Computed values

Crystal, Symmetry, System, Functional, Remark, V/N [Å^3/atom], measured
AsB2GaN2, P3m1, under an applied pressure of 2.5 GPa, GGA-PBEsol, -, 10.2, -
Hf2NbO8W, Cm, -, r²SCAN, -, 13.0, -
Mo3ReS7Te, Cm, "(100) biaxial strain, ε = +1.5%", PBE+D3(BJ), -, 18.3, -
Pt5InSi, P4/mmm, -, SevenNet-l3i5 (machine-learned potential), -, 16.3, -
Ba3Au2, R-3, -1% biaxial strain in the (0001) plane, GGA-PBEsol, -, 35.6, -
FeO, I-4m2, at 3 GPa, DFT-LDA, doubtful, 9.9, "FeO (R-3m) at ambient pressure: volume = 10.07 Å³/atom (8 K, diffraction)"
Co3S4, Fd-3m, -1.5% biaxial strain in the (110) plane, PET-MAD-S 1.6 (machine-learned potential), -, 13.9, unstrained Co3S4 (Fd-3m): volume = 14.84 Å³/atom (diffraction)
GaIn5N6, P3m1, "(0001) biaxial strain, ε = +1.5%", GGA-PBEsol, -, 15.1, -